Calculations on ordered Ge₀.₅Si₃.₅C (R3m, #160) (-1% biaxial strain in the (0001) plane) with GGA-PBEsol yield a lowest optical phonon at the zone centre (negative if imaginary) of 72.77 cm⁻¹.

With GGA-PBEsol, we obtain for Ca2AsH (P-3m1) (remark: doubtful: the cell is unstable against strain in DFT) an elastic constant C11 of 67.72 GPa, an elastic constant C12 of 18.17 GPa, an elastic constant C13 of 0.65 GPa, an elastic constant C33 of 57.57 GPa and an elastic constant C44 of -6.19 GPa.

Calculations on La₂NiPd₃As₄ (C222, #21) with MS-PBEl yield a density of states within about 0.4 eV of the Fermi level of 0.394 states/eV per atom.

With HSE, we obtain for RaInO6I (P312) a volume of 17 Å³/atom.

With HSE, we obtain for TaTi₂Mo₅ (I4/mmm, #139) a lowest optical phonon at the zone centre (negative if imaginary) of 121.9 cm⁻¹.

Calculations on ilmenite TiNiO₃ with GGA-PBEsol (remark: not the ground state) yield a volume of 10 Å³/atom. When TiNiO3 (R-3) is measured, the volume is 10.11 Å³/atom (diffraction).

Calculations on alpha-ZnP2 (P43212) (-0.75% uniaxial strain along [001]) with PET-OMat-S (machine-learned potential) yield a volume of 20 Å³/atom. Experimentally, unstrained ZnP2 (P43212) has a volume of 19.82 Å³/atom (diffraction).

Calculations on Lu₄Si₃GeO₁₄ (Pm, #6) with r²SCAN yield a formation energy of -3.3 eV/atom.